Simulation summary

Mg3MoN4 (Pmn21, orthorhombic) by DFT-r2SCAN -> static relative permittivity 9.6
NiFeO3 (R3) by r²SCAN+U and HSE06 -> static relative permittivity 16.5
AuVS2 (P63/mmc, hexagonal) by r²SCAN+U and HSE06 -> static relative permittivity 12.0
lithium arsenide (Li3As) (P63/mmc, hexagonal) by DFT-r2SCAN -> static relative permittivity 11.2
Ba3Ga4O9 (P-1) by DFT-r2SCAN -> static relative permittivity 10.2
titanium oxydifluoride (TiOF2) (C2221, orthorhombic) by r²SCAN and r²SCAN+rVV10 -> static relative permittivity 22.8
Ba2Co2ClF7 (P21/m, monoclinic) by r²SCAN+U and HSE06 -> static relative permittivity 9.9
CuZnP4O12 (C2/c, monoclinic) by r²SCAN and HSE06 -> static relative permittivity 7.1
magnesium fluoride (MgF2) (I41/amd, tetragonal) by DFT-r2SCAN -> static relative permittivity 4.4; vs observed: MgF2 (tetragonal, P42/mnm): static permittivity 5.165 (at 32.9 GHz)
CaB2C2 (I4/mcm, tetragonal) by DFT-r2SCAN -> static relative permittivity 18.8
CaAl4O7 (Pmn21) by DFT-r2SCAN -> static relative permittivity 8.7; vs observed: CaAl4O7 (C2/c): static permittivity 8.45 (powder, microwave dielectric measurement)
BaAs2 (Pc) by r²SCAN and r²SCAN+rVV10 -> static relative permittivity 19.7
barium magnesium fluoride (BaMgF4) (Cmc21, orthorhombic) by DFT-r2SCAN -> static relative permittivity 10.6; vs observed: BaMgF4 (Cmc21): static permittivity 10 (film)
NbOBr2 (C2) by r²SCAN and r²SCAN+rVV10 -> static relative permittivity 13.1
KZnBr3·2H2O (P21/c) by DFT-r2SCAN -> static relative permittivity 6.7
SbB3O6 (C2) by DFT-r2SCAN -> static relative permittivity 9.6
SrCaMn(PO4)2 (P-1) by r²SCAN+U and HSE06 -> static relative permittivity 9.0
zinc-blende GaN (F-43m) by DFT-r2SCAN -> static relative permittivity 9.9; vs observed: static permittivity 9.3 (zincblende)
Lu2Mn2O7 (Fd-3m, cubic) by r²SCAN+U and HSE06 -> static relative permittivity 20.1
Bi2OF4 (C2/c) by DFT-r2SCAN -> static relative permittivity 27.9
ordered In0.5Al0.5BO3 (R-3, rhombohedral) by DFT-r2SCAN -> static relative permittivity 8.8
AgHgSI (Pmma) by r²SCAN and r²SCAN+rVV10 -> static relative permittivity 12.1
Ba3In2As4 (C2/c, monoclinic) by r²SCAN and r²SCAN+rVV10 -> static relative permittivity 18.7
ordered W0.5Mo0.5O3 (Amm2, orthorhombic) by DFT-r2SCAN -> static relative permittivity 65.6
Ag3VSe2S2 (Cmm2, orthorhombic) by r²SCAN and r²SCAN+rVV10 -> static relative permittivity 6.4
ordered Mg0.5Zn0.5Se (P3m1, trigonal) by r²SCAN and r²SCAN+rVV10 -> static relative permittivity 8.1
Ag2S2O7 (P-1) by DFT-r2SCAN -> static relative permittivity 8.5
VS3 (P21/m) by r²SCAN+rVV10 and PBEsol+U -> static relative permittivity 12.3
BaRuTeO6 (P312, trigonal) by r²SCAN and HSE06 -> static relative permittivity 10.5
ordered CuInTe0.5S1.5 (C2, monoclinic) by DFT-r2SCAN -> static relative permittivity 13.2
ordered Mg0.5Zn0.5O (I-42d, tetragonal) by DFT-r2SCAN -> static relative permittivity 7.0
Cr2SiO4 (Fddd) by r²SCAN+U and HSE06 -> static relative permittivity 10.9